First-principles data

crystal; symmetry; system; functional; remark; result; observed
HfSiO4; No. 141; -; r2SCAN+rVV10; -; calculated bandgap energy 6.0 eV; HfSiO4 (amorphous): band gap 6.0 eV
Sc6BiSe3; No. 11; -; r²SCAN; -; formation energy per atom -1.2 eV per atom; -
LaMn2Ge2; I4/mmm; (001) surface, slab: large; RPBE; -; DFT-RPBE adsorption energy E_ads of S -2.01 eV; -
Li5TiP3; P21/c; -; HSE06; -; magnetic moment 0.0 μ_B/atom; -
ordered YTe0.5Se0.5; No. 160; -; r2SCAN+rVV10; -; "shear modulus G 44 GPa; Young's modulus of elasticity 111 GPa"; -
GeSb2Se4; No. 160; -; the study of doping limits (r2SCAN+rVV10, against HSE06's band edges); -; "E_CBM − E_pin for n-type doping 0.47 eV; p-type Fermi-level pinning energy above the valence-band maximum 0.07 eV"; -
alpha-Ge3N4; -; Ga incorporated on the Ge sublattice; the study of a defect (r2SCAN, along one configuration coordinate); -; "full width at half height of the defect luminescence band at 300 K 0.53 eV; defect Huang-Rhys factor S 12.3"; -
HgCuBa2O4; No. 123; -; r²SCAN; -; calculated bandgap energy 0.4 eV; -
Ba3O2; I41md; (110) surface; r²SCAN; -; WF 2.1 eV; -
Zr2B; I4/m; -; r²SCAN; -; "shear modulus G 59 GPa; Young's modulus of elasticity 155 GPa"; -
Fe2Mn13; No. 2; (001)-oriented surface; r²SCAN; -; WF 4.3 eV; -
Sn2FeLa6; No. 189; -; r²SCAN; -; "D_calc 6.54 g/cc; signed distance to the hull of all other phases (positive above) 27 meV/atom; E_coh per atom 4.33 eV per atom; total density of states (TDOS) at EF 0.63 per eV per atom"; -
Hf5Ge2Si2; No. 64; (100)-oriented surface; RPBE; -; "DFT-RPBE adsorption energy E_ads of H -0.73 eV; RPBE-calculated adsorption energy E_ads for OH -1.67 eV; RPBE ΔΔE_ads (H − OH) 0.93 eV"; -
Ba2TiSi2O8; P4bm; -; HSE06; -; V/N 15 A^3/atom; volume 16.17 Å³/atom (diffraction)
RhGa7Cu8O16; No. 1; -; r²SCAN; -; formation energy per atom -1.2 eV per atom; -
VBiO4; No. 60; -; r2SCAN+rVV10; -; "shear modulus G 40 GPa; Young's modulus of elasticity 106 GPa"; -
AgZr4N2; No. 63; -; r²SCAN; -; "D_calc 7.40 g/cc; signed distance to the hull of all other phases (positive above) 32 meV/atom; E_coh per atom 6.19 eV per atom; total density of states (TDOS) at EF 0.35 per eV per atom"; -
BaLi2Te2; No. 139; -; r²SCAN; -; electronic dielectric permittivity εel (r2SCAN meta-GGA) 5.83; -
ZnIrNb; No. 189; -; r²SCAN; -; "elongation of the crystal's equilibrium form 1; particle flatness (Wulff model) 1.15; fraction of the Wulff shape covered by the predominant {hkl} family 54 %; Wulff-averaged surface energy 2.134 J m-2; formation energy of a 5 nm nanoparticle -0.218 eV per atom; particle sphericity from the Wulff construction 0.95"; -
HfCuSi2; P4/nmm; -; r²SCAN; -; "ρλ figure of merit 15.3 10⁻¹⁶ Ω m²; minimum ρλ over the transport axes 13.4 10⁻¹⁶ Ω m²; ρλ along the worst axis 21.2 10⁻¹⁶ Ω m²; transport spin polarization (negative if minority spins dominate) 0.00 %"; -
GaMg; No. 88; -; r²SCAN; -; bulk modulus B 57 GPa; -
Ba3GaAs3; Cmce; -; r2SCAN+rVV10; -; magnetic moment 0.0 μ_B/atom; -
Mo8Cr; I4/mmm; -; r2SCAN+rVV10; -; "D_calc 9.98 g/cc; signed distance to the hull of all other phases (positive above) 62 meV/atom; E_coh per atom 5.69 eV per atom; total density of states (TDOS) at EF 0.45 per eV per atom"; -
Zn15RuO16; P1; -; HSE06; -; calculated bandgap energy 1.1 eV; -
CdTiO3; Pna21; -; r²SCAN; -; magnetic moment 0.0 μ_B/atom; -
beta-GeS2; -; Al incorporated on the Ge sublattice; the study of a defect (r2SCAN+rVV10, against HSE06's band edges, with one trapped carrier's self-interaction removed); -; ΔHf of the defect at EF = E_VBM + Eg/2 in its most favorable growth limit 0.36 eV; -
ordered Mg0.5Hg0.5SiP2; No. 82; (110)-oriented surface, against: GaP; HSE06, as a correction to r2SCAN+rVV10; from the mean of two faces 0.4 eV apart; "ionization potential from the HSE06 hybrid functional 5.90 eV; EA (HSE06) 3.72 eV"; -
Rh4HfCaSi4; No. 123; (001)-oriented surface; r²SCAN; -; energy of hydrogen adsorption with the regularized-restored SCAN (r²SCAN) functional -0.496 eV; -
ZnCu2GeTeS3; No. 8; Ru incorporated on the Cu sublattice; the study of a defect (r2SCAN, along one configuration coordinate); -; "full width at half height of the defect luminescence band at 300 K 0.24 eV; defect Huang-Rhys factor S 8.5"; -
GaLaSe2; No. 166; -; r2SCAN+rVV10; -; V/N 29 A^3/atom; -
Zn3Pt2La3; No. 63; neutral Zn vacancy defect; r²SCAN; -; change in total supercell magnetisation on introducing a vacancy 0.00 μ_B; -
IrBi24Te23Se24; No. 8; -; r2SCAN+rVV10; -; "D_calc 7.28 g/cc; signed distance to the hull of all other phases (positive above) 93 meV/atom; E_coh per atom 2.90 eV per atom; total density of states (TDOS) at EF 0.15 per eV per atom"; -